RbFeO6I (space group P312, #149), at 5 GPa | BLYP | largest spin moment on one atom: 1.631 μB
Zr3CrSe8 (space group P-3m1, #164) | hybrid DFT (HSE06) | largest spin moment on one atom: 3.088 μB
FeCuC5N6O (space group I4mm), +1.6% biaxial strain in the (110) plane, other dimensions held | MS1 | largest spin moment on one atom: 0.750 μB
Sc3CoIn2 (space group P4/mmm, #123), at 5 GPa | PBEsol+SOC (remark: doubtful) | largest spin moment on one atom: 0.552 μB
KNi3F10 (space group I-42m, #121) | DFT (r2SCAN) | largest spin moment on one atom: 2.130 μB
C2H4N2NiO4 (space group P2_1/c, #14) | PBEsol+SOC (remark: not the ground state) | largest spin moment on one atom: 1.554 μB | largest orbital moment on one atom, in size: 0.156 μB
HgCr2O4 (space group I4_1/amd, #141), under biaxial strain of -3% in the (100) plane | DFT (LDA) | largest spin moment on one atom: 2.950 μB; vs measured: HgCr2O4 (Fd-3m): ordered moment 1.74 μB (for Cr, assuming a single magnetic phase, at a low temperature, by neutron diffraction, on a polycrystal)
VSe (space group Cmcm, #63), +3% [010] uniaxial strain | DFT (r2SCAN) | largest spin moment on one atom: 2.396 μB
MnNiTe2O8 (space group P-3m1, #164), using the MnNiSe2O8 cell parameters | DFT (r2SCAN) | largest spin moment on one atom: 4.425 μB
CoCl2 (space group P-3m1, #164) | M08-SO | largest spin moment on one atom: 2.707 μB; vs measured: CoCl2 (rhombohedral, R-3m): ordered moment 3 μB (for Co, neutron diffraction)
wolframite-type NiWO4, ↑↑↓↓ | HSEsol | largest spin moment on one atom: 1.688 μB | energy relative to the parallel start: -2.734 meV per Ni atom; vs measured: NiWO4 (P2/c): ordered moment 2.25 μB (for Ni, by neutron diffraction, on a single crystal)
CuV2O6 (space group P-1, #2), under biaxial strain of -0.8% in the (001) plane | hybrid DFT (HSE06) | largest spin moment on one atom: 0.768 μB | energy relative to the unstrained cell: 0.620 meV/atom | mean in-plane stress, positive in tension: -0.901 GPa; vs measured: CuV2O6 (P-1): ordered moment 0.72 μB (for Cu, assuming one of two possible magnetic structures, extrapolated to 0 K, by neutron diffraction, on a powder)
SrCuF4 (space group I4/mcm, #140) | TASK | largest spin moment on one atom: 0.760 μB
MnInAsSe (space group R3m) | hybrid DFT (HSE06) (remark: not the ground state) | largest spin moment on one atom: 4.516 μB
CrNiF6 (space group R-3, #148), under biaxial strain of -1% in the (0001) plane | DFT (r2SCAN) | largest spin moment on one atom: 1.824 μB | energy relative to the unstrained cell: 0.385 meV/atom | mean in-plane stress, positive in tension: -0.564 GPa
CrB2 (space group Cmmm, #65), ↑↑↓↓ | PBEsol+SOC | largest spin moment on one atom: 1.143 μB | largest orbital moment on one atom, in size: 0.015 μB | energy relative to the parallel start: -29.63 meV per Cr atom; vs measured: CrB2 (hexagonal C32 (AlB2-type), P6/mmm): ordered moment 0.5 μB (single crystal, for Cr, neutron scattering)
ZnMoF6 (space group R-3, #148) | DFT (r2SCAN) | largest spin moment on one atom: 1.714 μB
rutile VO2, ↑↓↑↓ spin order | BEEF-vdW (remark: doubtful) | largest spin moment on one atom: 0.621 μB | energy relative to the parallel start: 107.1 meV per V atom
EuFCl (space group P4/nmm) | PBEsol+SOC | largest spin moment on one atom: 6.639 μB | largest orbital moment on one atom, in size: 0.054 μB
TlCrO2Cl2 (space group Pmm2, #25), spins antiparallel between neighbouring (010) planes | rVV10 | largest spin moment on one atom: 2.456 μB | energy relative to the ferromagnetic start: 14.22 meV per Cr atom
YUO4 (space group P4/mmm), +2.4% biaxial strain in the (001) plane, other dimensions held | PBEsol+U+SOC | largest spin moment on one atom: 0.931 μB | largest orbital moment on one atom, in size: 1.489 μB
SnB2VO6 (space group R-3), -2.4% uniaxial strain along [0001], other dimensions held | hybrid DFT (HSE06) | largest spin moment on one atom: 1.000 μB | energy relative to the unstrained cell: 2.834 meV/atom | uniaxial stress, positive in tension: -3.010 GPa
CoNb2O6 (space group C2/m) | LDA+U | largest spin moment on one atom: 2.678 μB
CoSnO3 (space group R-3, #148), uniaxial [0001] strain of -3%, laterally clamped | hybrid DFT (HSE06) | largest spin moment on one atom: 2.727 μB | energy relative to the unstrained cell: 8.141 meV/atom | uniaxial stress, positive in tension: -7.314 GPa
MgMnBr6 (space group P312, #149) | AM05 | largest spin moment on one atom: 2.919 μB
Ca2RuCuO6 (space group R3, #146), using the Ca2RuAgO6 cell parameters | hybrid DFT (HSE06) (remark: doubtful) | largest spin moment on one atom: 1.215 μB
In2Ga2ZnCuO8 (space group Pm, #6), +2% [010] uniaxial strain | MS0 | largest spin moment on one atom: 0.725 μB
FeB (space group Pnma, #62), ↑↓↑↓ spin order | DFT (LDA) | largest spin moment on one atom: 0.727 μB | energy relative to the parallel start: 50.17 meV per Fe atom; vs measured: FeB (Pnma): ordered moment 1.1 μB (for Fe, 4 K, magnetisation)
C6H8Cl6Cu2N4 (space group P-1, #2), under biaxial strain of -1.6% in the (001) plane | r2SCAN+D4 (remark: not the ground state) | largest spin moment on one atom: 0.582 μB
ScCoC (space group P4_2/mmc, #131), spins antiparallel between neighbouring (001) planes | DFT (LDA) (remark: doubtful) | largest spin moment on one atom: 0.000 μB
TiTaO4 (space group P2/c) | hybrid DFT (HSE06) | largest spin moment on one atom: 0.764 μB
Fe (space group Fm-3m, #225) | PBEsol+SOC (remark: doubtful) | largest spin moment on one atom: 0.415 μB; vs measured: Fe (fcc, Fm-3m): ordered moment 0.7 μB (for Fe, metastable fcc phase)